Simulation summary

The (100) surface of GdScO3 [Pnma] (11.5 Å film) was studied in HSE, where its maximum site-projected spin moment equals 6.882 Bohr magnetons.
A (100)-oriented film of AlVLi₂O₄ (film thickness ~10 Å, plane indexed on the ordered lattice, Co replacing the outermost V atoms) was studied in HSE03, where its maximum site-projected spin moment equals 2.461 Bohr magnetons.
rhombohedral MoV₂NbO₆ [No. 146] was studied in GGA-PBE (remark: doubtful), where its maximum site-projected spin moment equals 1.702 Bohr magnetons.
Within GGA-PBE, the rhombohedral CrNaSe₂ (11-20) surface [No. 166] (5.6-Å-thick slab) is found to have a maximum site-projected spin moment of 3.656 Bohr magnetons.
BiFe2AlO6 [R3] was studied in GGA-PBE, where its maximum site-projected spin moment equals 3.720 Bohr magnetons.
Within GGA-PBEsol, RuFe2Ni [P4/mmm] is found to have a maximum site-projected spin moment of 2.241 Bohr magnetons.
rhombohedral AlFeLa₂O₆ [No. 148] was studied in GGA-PBEsol, where its maximum site-projected spin moment equals 3.957 Bohr magnetons.
CuCrS2 [R3m] was studied in r²SCAN, where its maximum site-projected spin moment equals 2.998 Bohr magnetons. In the lab, CuCrS2 (R3m) shows an ordered moment of 2.37 μB (for Cr, by neutron diffraction).
A neutral vacant In site in orthorhombic Ga₂In₂P₃As [No. 35] (simulation box of 32 atoms) was studied in GGA-PBE, where its maximum site-projected spin moment equals 0.131 Bohr magnetons.
the orthorhombic NbVO₄ (1 0 0) surface [No. 44] (8.0-Å-thick slab) was studied in r2SCAN+rVV10, where its maximum site-projected spin moment equals 1.779 Bohr magnetons.
The (0001) surface of Pr2O3 [P-3m1] (5.9 Å film) was studied in r²SCAN, where its maximum site-projected spin moment equals 1.863 Bohr magnetons.
Within r²SCAN, CoTa2O6 [P42/mnm] is found to have a maximum site-projected spin moment of 2.688 Bohr magnetons.